First-principles data

BiAgBa (P6$_3$/mmc) was studied in r2SCAN+rVV10, where its volume equals 32.7 Å³ per atom. In the lab, it shows a volume of 32.17 Å³/atom (293 K, diffraction).

Ba2HfReN5 (C2/m) was studied in r2SCAN meta-GGA, where its volume equals 17.5 Å³ per atom.

ZrCaSe$_3$ (P2$_1$/m) was studied in r2SCAN meta-GGA, where its volume equals 27.7 Å³ per atom.

Al$_2$MnCr$_4$ (I4/mmm) was studied in r2SCAN meta-GGA, where its volume equals 13.5 Å³ per atom.

Within HSE06 hybrid DFT, TcAs$_3$ (Pnma) is found to have a volume of 18.1 Å³ per atom.

HoCCl$_6$ (P-1) was studied in r2SCAN+rVV10, where its volume equals 23.6 Å³ per atom.

Zn2FeScO5 (P63mc) was studied in r2SCAN+U, where its volume equals 11.6 Å³ per atom.

Within r2SCAN+rVV10, ZrWTe4 (P-1) is found to have a volume of 29.2 Å³ per atom.

Within r2SCAN meta-GGA, V12Fe5B2 (Cmmm) is found to have a volume of 12.1 Å³ per atom.

Cs2MnGaO4(OH)4 (P1) (no spin) was studied in r2SCAN+rVV10, where its volume equals 15.0 Å³ per atom.

InTiC (P3m1) was studied in r2SCAN meta-GGA, where its volume equals 14.7 Å³ per atom.

Within r2SCAN meta-GGA, HfSi$_6$ (Pmn2$_1$) is found to have a volume of 19.3 Å³ per atom.

Zr2SnSb3 (P-4m2) was studied in r2SCAN meta-GGA, where its volume equals 24.2 Å³ per atom.

BiNi2AlO6 (Imma) was studied in r2SCAN+U+rVV10, where its volume equals 11.5 Å³ per atom.

Within r2SCAN meta-GGA, Be$_4$FeTi (P-6m2) is found to have a volume of 10.3 Å³ per atom.

Au$_4$SrS$_3$ (C2/m) was studied in r2SCAN meta-GGA, where its volume equals 25.7 Å³ per atom.

ilmenite-type PbCaO$_3$ was studied in r2SCAN meta-GGA, where its volume equals 14.5 Å³ per atom.

SnNiSb$_2$S$_6$ (P2$_1$/c) was studied in r2SCAN+rVV10, where its volume equals 21.6 Å³ per atom.

CaCr2Se4 (Fd-3m) was studied in r2SCAN+rVV10, where its volume equals 24.0 Å³ per atom.

W$_2$Y$_2$O$_7$ (C2/m) was studied in r2SCAN+U, where its volume equals 12.4 Å³ per atom.

Within r2SCAN meta-GGA, Co$_6$B (Cmcm) is found to have a volume of 10.1 Å³ per atom.

Within r2SCAN meta-GGA, Zn$_2$NiSr$_3$Sb$_4$ (P-1) is found to have a volume of 28.1 Å³ per atom.

Sn$_2$Ga$_2$O$_5$ (Cmmm) was studied in r2SCAN+rVV10, where its volume equals 16.7 Å³ per atom.

Within r2SCAN+rVV10, NbSn$_2$SiS$_6$ (P1) is found to have a volume of 22.6 Å³ per atom.